Calculated properties

MoWNbSi₆ in Fmm2 (+0.8% biaxial strain in the (001) plane) was studied in DFT (PBEsol), where its a equals 4.588 Å, its lattice constant b equals 7.994 Å, its lattice parameter c equals 13.62 Å, its mass density equals 7.199 g/cm3, its mean nearest-neighbour distance equals 2.616 Å and its shortest center-to-vertex distance in the Si coordination polyhedron equals 2.604 Å.
Within DFT (PBEsol), In2PAs in P-4m2 is found to have an a of 4.228 Å, a lattice parameter c of 5.977 Å, a mass density of 5.214 g/cm3, a mean nearest-neighbour distance of 2.575 Å, a shortest center-to-vertex distance in the P coordination polyhedron of 2.560 Å and a longest P bond length in the first coordination shell of 2.560 Å.
Experiment gives MoO3 (Pnma) a = 13.86, b = 3.697, c = 3.962 Å (diffraction, on the paper's own axes) and a density of 4.6 g/cm³ (orthorhombic). α-MoO₃ in Pnma was studied in rev-vdW-DF2, where its a equals 14.14 Å, its lattice constant b equals 3.703 Å, its lattice parameter c equals 3.903 Å, its mass density equals 4.680 g/cm3, its mean nearest-neighbour distance equals 1.770 Å and its shortest center-to-vertex distance in the Mo coordination polyhedron equals 1.684 Å.
Experiment gives PbSe (Fm-3m) at ambient pressure a density of 8.3 g/cm³. Experiment gives PbSe (rock-salt, Fm-3m) at ambient pressure a = 6.12 Å (300 K). Within r2SCAN meta-GGA, rock-salt PbSe in Fm-3m (at 1 GPa) is found to have an a of 6.141 Å, a mass density of 8.209 g/cm3, a mean nearest-neighbour distance of 3.070 Å, a shortest center-to-vertex distance in the Pb coordination polyhedron of 3.070 Å, a longest Pb bond length in the first coordination shell of 3.070 Å and a volume change of -1.825 %.
Sb₂FeGaO₆ in R3 (-2% biaxial strain in the (0001) plane) was studied in DFT (PBEsol), where its a equals 5.444 Å, its lattice parameter c equals 14.08 Å, its mass density equals 6.412 g/cm3, its mean nearest-neighbour distance equals 1.943 Å, its shortest center-to-vertex distance in the O coordination polyhedron equals 1.903 Å and its longest O bond length in the first coordination shell equals 2.165 Å.
In experiments on HfS2 (P-3m1), the density is 6.03 g/cm³. HfS₂ in Pca2₁ was studied in r2SCAN meta-GGA, where its a equals 6.372 Å, its lattice constant b equals 6.054 Å, its lattice parameter c equals 6.154 Å, its mass density equals 6.788 g/cm3 and its mean nearest-neighbour distance equals 2.526 Å.
Measurements on CdS (F-43m) find a = 5.835 Å (X-ray diffraction) and a density of 4.835 g/cm³ (hawleyite, X-ray density). zinc-blende CdS in F-43m was studied in DFT (PBEsol), where its a equals 5.824 Å, its mass density equals 4.857 g/cm3, its mean nearest-neighbour distance equals 2.522 Å and its shortest Cd nearest-neighbor distance equals 2.522 Å.
Experiment gives InSb (P63mc) a = 4.571, c = 7.522 Å (nanostructure, X-ray diffraction). Experiment gives unstrained InSb (zincblende, F-43m) a density of 5780 kg/m³ (298 K). Within DFT (PBE), wurtzite InSb in P63mc (+1% biaxial strain in the (11-20) plane) is found to have an a of 4.708 Å, a lattice parameter c of 7.779 Å, a mass density of 5.306 g/cm3, a mean nearest-neighbour distance of 2.879 Å, a shortest center-to-vertex distance in the Sb coordination polyhedron of 2.879 Å and a longest Sb bond length in the first coordination shell of 2.901 Å.
Measurements on ErP (Fm-3m) find a = 5.6 Å (powder) and a density of 7.472 g/cm³ (X-ray). NaCl-type ErP was studied in DFT (PBEsol), where its a equals 5.540 Å, its mass density equals 7.742 g/cm3 and its mean nearest-neighbour distance equals 2.770 Å.
Within PBE+D3(BJ), Hf₄S₅Te₃ in Pm (-1.5% uniaxial strain along [010]) is found to have an a of 6.404 Å, a lattice constant b of 3.647 Å, a lattice parameter c of 12.54 Å, a mass density of 7.129 g/cm3, a mean nearest-neighbour distance of 2.608 Å and a shortest center-to-vertex distance in the Hf coordination polyhedron of 2.499 Å.
Within DFT (PBEsol), Ga₃InO₆ in R3 (+1.5% uniaxial strain along [0001]) is found to have an a of 5.113 Å, a lattice parameter c of 13.88 Å, a mass density of 6.656 g/cm3, a mean nearest-neighbour distance of 1.958 Å, a shortest center-to-vertex distance in the In coordination polyhedron of 2.086 Å and a longest In bond length in the first coordination shell of 2.262 Å.
Cu₂PtNiCo₄ in P2/m was studied in DFT (PBEsol), where its a equals 4.306 Å, its lattice constant b equals 2.557 Å, its lattice parameter c equals 8.410 Å, its mass density equals 11.26 g/cm3, its mean nearest-neighbour distance equals 2.475 Å and its conventional unit cell angle β equals 100.8 deg.
Ni₄Fe₃ in C2/m (-1% biaxial strain in the (100) plane) was studied in DFT (PBE), where its a equals 10.93 Å, its lattice constant b equals 2.502 Å, its lattice parameter c equals 6.124 Å, its mass density equals 8.533 g/cm3, its mean nearest-neighbour distance equals 2.478 Å and its shortest center-to-vertex distance in the Fe coordination polyhedron equals 2.477 Å.
Within DFT (PBE), Al₂Ga₂InSb₅ in Cm (+2.4% biaxial strain in the (010) plane) is found to have an a of 15.13 Å, a lattice constant b of 4.405 Å, a lattice parameter c of 11.18 Å, a mass density of 4.697 g/cm3, a mean nearest-neighbour distance of 2.737 Å and a shortest center-to-vertex distance in the Ga coordination polyhedron of 2.718 Å.
Ni₃EuC in Imma was studied in PBE+U, where its a equals 4.887 Å, its lattice constant b equals 7.032 Å and its lattice parameter c equals 8.155 Å.
Within DFT (PBEsol), In₄Te₂SeS in Fmm2 (+2% biaxial strain in the (010) plane) is found to have an a of 7.018 Å, a lattice constant b of 11.24 Å, a lattice parameter c of 11.72 Å, a mass density of 5.928 g/cm3, a mean nearest-neighbour distance of 2.830 Å and a shortest center-to-vertex distance in the Se coordination polyhedron of 2.644 Å.
Sn₄S₇Se in P3m1 (+1.2% biaxial strain in the (0001) plane) was studied in PBE+D3(BJ), where its a equals 3.733 Å, its lattice parameter c equals 23.04 Å, its mass density equals 4.648 g/cm3, its mean nearest-neighbour distance equals 2.609 Å, its shortest center-to-vertex distance in the Se coordination polyhedron equals 2.697 Å and its longest Se bond length in the first coordination shell equals 2.697 Å.
TaZr₃Se₈ in P2/m was studied in r²SCAN+D3(BJ), where its a equals 6.188 Å, its lattice constant b equals 3.697 Å, its lattice parameter c equals 12.84 Å, its mass density equals 6.141 g/cm3, its mean nearest-neighbour distance equals 2.643 Å and its conventional unit cell angle β equals 90.04 deg.
In₃Al₅P₂As₂Sb₄ in Cm (+1.6% biaxial strain in the (010) plane) was studied in DFT (PBEsol), where its a equals 14.21 Å, its lattice constant b equals 8.329 Å, its lattice parameter c equals 10.30 Å, its mass density equals 4.433 g/cm3, its mean nearest-neighbour distance equals 2.534 Å and its shortest center-to-vertex distance in the In coordination polyhedron equals 2.572 Å.
Within DFT (PBE), Ti₃HfSi₄ in Pm is found to have an a of 5.084 Å, a lattice constant b of 3.685 Å, a lattice parameter c of 6.649 Å, a mass density of 5.790 g/cm3, a mean nearest-neighbour distance of 2.516 Å and a conventional unit cell angle β of 90.51 deg.
NbTiCSi in R3m was studied in DFT (PBE), where its a equals 3.081 Å, its lattice parameter c equals 19.95 Å, its mass density equals 5.495 g/cm3 and its mean nearest-neighbour distance equals 2.290 Å.
Within r2SCAN meta-GGA, Nb₅CN₄ in R3̄m (at 10 GPa) is found to have an a of 3.105 Å, a lattice parameter c of 37.89 Å, a mass density of 8.385 g/cm3, a mean nearest-neighbour distance of 2.177 Å, a shortest center-to-vertex distance in the N coordination polyhedron of 2.173 Å and a longest N bond length in the first coordination shell of 2.251 Å.
MgCd2Zn3O6 in Cm (+3% uniaxial strain along [001]) was studied in DFT (PBEsol), where its a equals 12.21 Å, its lattice constant b equals 3.309 Å, its lattice parameter c equals 8.224 Å, its mass density equals 5.635 g/cm3, its mean nearest-neighbour distance equals 2.009 Å and its shortest center-to-vertex distance in the Cd coordination polyhedron equals 2.163 Å.
Measurements on MnNa6Cl8 (Fm-3m) find a = 11.227 Å (diffraction). Suzuki-type MnNa₆Cl₈ was studied in DFT (PBE), where its a equals 11.30 Å, its mass density equals 2.192 g/cm3 and its mean nearest-neighbour distance equals 2.706 Å.
When unstrained Hf3Ge2 (U3Si2 type, P4/mbm) is measured, a = 7.06, c = 3.72 Å. Within r2SCAN meta-GGA, Hf₃Ge₂ in P4/mbm (-3% biaxial strain in the (110) plane) is found to have an a of 7.095 Å, a lattice parameter c of 3.591 Å, a mass density of 12.52 g/cm3, a mean nearest-neighbour distance of 2.667 Å, a shortest center-to-vertex distance in the Ge coordination polyhedron of 2.534 Å and a longest Ge bond length in the first coordination shell of 2.830 Å.
Ta₅ZrC₆ in P3̄m1 was studied in DFT (PBE), where its a equals 3.189 Å, its lattice parameter c equals 15.63 Å, its mass density equals 12.88 g/cm3 and its mean nearest-neighbour distance equals 2.244 Å.
As measured, SnCs2Cl6 (K2PtCl6 type (J1_1), Fm-3m) at ambient pressure has a = 10.37 Å. SnCs₂Cl₆ in Fm3̄m (at 1 GPa) was studied in DFT (PBEsol), where its a equals 10.11 Å, its mass density equals 3.834 g/cm3, its mean nearest-neighbour distance equals 2.697 Å and its mean distance between the cesium site and the 12 closest atoms equals 3.577 Å.
AlInNSb in R3m (+1% biaxial strain in the (0001) plane) was studied in DFT-LDA, where its a equals 3.882 Å, its lattice parameter c equals 19.43 Å, its mass density equals 5.453 g/cm3, its mean nearest-neighbour distance equals 2.146 Å, its shortest center-to-vertex distance in the N coordination polyhedron equals 1.849 Å and its longest N bond length in the first coordination shell equals 1.849 Å.
Within DFT (PBE), Ru₂WNbO₈ in P2/m (+1.6% biaxial strain in the (100) plane) is found to have an a of 4.709 Å, a lattice constant b of 2.961 Å, a lattice parameter c of 9.792 Å, a mass density of 7.381 g/cm3, a mean nearest-neighbour distance of 1.993 Å and a shortest center-to-vertex distance in the Nb coordination polyhedron of 2.002 Å.
Cd₃Cu₂P₁₀ in R3m (-0.5% uniaxial strain along [1-100]) was studied in DFT (PBEsol), where its a equals 7.361 Å, its lattice parameter c equals 17.98 Å, its mass density equals 4.555 g/cm3, its mean nearest-neighbour distance equals 2.272 Å, its shortest center-to-vertex distance in the P coordination polyhedron equals 2.183 Å and its longest P bond length in the first coordination shell equals 2.298 Å.
Experimentally, ScOs2 (P63/mmc) has a = 5.188, c = 8.505 Å (MgZn2 type (C14)). Within r2SCAN meta-GGA, ScOs2 in P63/mmc (remark: doubtful: the k-mesh, or the interpolation on it, may be too coarse) is found to have an a of 5.166 Å and a lattice parameter c of 8.590 Å.
Within DFT (PBEsol), CrTaNbC3 in Amm2 (no spin) is found to have an a of 4.348 Å, a lattice constant b of 4.354 Å, a lattice parameter c of 12.97 Å, a mass density of 9.789 g/cm3 and a mean nearest-neighbour distance of 2.104 Å.